Computed values

CsRh3O6(001) surface (Cmcm, orthorhombic) / r2SCAN meta-GGA / workfunction: 2.6 eV
Cu2Al3 (P-3m1, trigonal) / r2SCAN meta-GGA / transport spin polarisation Pt (negative for minority spin): 0.00 % / ħω_p (minimum over directions): 5.79 eV / maximum plasma frequency over all directions: 6.42 eV / resistivity–mean free path product: 14.0 10⁻¹⁶ Ω m² / resistivity–mean free path product along the most favorable axis: 13.3 10⁻¹⁶ Ω m² / worst-axis ρλ product: 15.5 10⁻¹⁶ Ω m²
filled skutterudite YFe4P12 / r2SCAN meta-GGA / formation enthalpy: -0.5 eV per atom
CeSbSe (P4/nmm, tetragonal) / r2SCAN meta-GGA / formation enthalpy: -1.6 eV per atom
Ti3Ga2N2(0001) surface (R-3m, rhombohedral) / r2SCAN meta-GGA / workfunction: 4.3 eV
CaPbSe2 (P4/mmm, tetragonal) / r2SCAN+rVV10 / formation enthalpy: -1.5 eV per atom
Cs2NaYBr6 (I4/m) / r2SCAN+U, at the ground state's structure / estimated EC − E_5d(Ce³⁺): 1.13 eV
TlCaVO5 (C2/c, monoclinic) / r2SCAN meta-GGA / crystallographic density Dx: 5.60 g/cm³ / decomposition energy (negative if stable): 40 meV per atom / cohesive energy Ec: 5.16 eV per atom
ScFe2 (Fd-3m, cubic) / r2SCAN meta-GGA / volume per atom: 15 Å3/atom [expt.: volume 14.53 Å³/atom (diffraction)]
InVO2F4 (P-1, triclinic) / r2SCAN+rVV10 / bulk elastic modulus: 35 GPa
Hf3V2Si3 (P63/mcm), (10-11) surface / r2SCAN meta-GGA / workfunction: 3.6 eV
TaMnGa4Al2 (P-4m2, tetragonal) / r2SCAN meta-GGA / bulk elastic modulus: 110 GPa
Cd3BeS8 (R3, rhombohedral) / r2SCAN meta-GGA / volume per atom: 20 Å3/atom
K7Mo3O13 (P1, triclinic) / r2SCAN+U (remark: the magnetic order is undecided) / net magnetic moment μ: 0.0 Bohr magnetons per atom
CuAlSi2N4 (Pc, monoclinic) / r2SCAN meta-GGA / bulk elastic modulus: 229 GPa
Ce2ZrO6 (C2/c, monoclinic) / HSE06 hybrid DFT / theoretical Eg^dir: 3.70 eV